TlCu2O2 (Imma): theory against experiment

### Volume
| source | value | notes |
|---|---|---|
| r²SCAN+U | 15.07 Å³/atom | calculated |
| r2SCAN meta-GGA | 15.02 Å³/atom | calculated |
| HSE06+D3 | 14.5 Å³/atom | calculated |
| experiment | 14.99 Å³/atom | diffraction |